{"compound": "CaCS3", "space_group": "R-3c", "method": "MACE-MPA-0 (machine-learned potential)", "remark": "doubtful: it relaxed to a cell whose proportions differ from the given one's by over 8%", "bulk modulus [GPa]": 34}
{"compound": "KLaS2", "space_group": "R-3m", "method": "PET-OMAD-S (machine-learned potential)", "bulk modulus [GPa]": 37}
{"compound": "Al3PSb2", "space_group": "Imm2", "method": "PBEsol", "bulk modulus [GPa]": 62}
{"compound": "ordered Sc0.5In0.5N", "space_group": "R-3m", "system": "+3.6% shear strain between [0001] and [1-100]", "method": "PBEsol", "bulk modulus [GPa]": 195}
{"compound": "RbYS2", "space_group": "R-3m", "method": "PBEsol", "bulk modulus [GPa]": 46}
{"compound": "CuRh", "space_group": "P4/mmm", "method": "PBEsol", "bulk modulus [GPa]": 220}
{"compound": "Ti2WAl5", "space_group": "P4/mmm", "method": "PET-OMAD-S (machine-learned potential)", "bulk modulus [GPa]": 124}
{"compound": "AlN", "method": "LDA", "bulk modulus [GPa]": 212, "measured": "bulk modulus 208 GPa (wurtzite, powder, high-pressure XRD)"}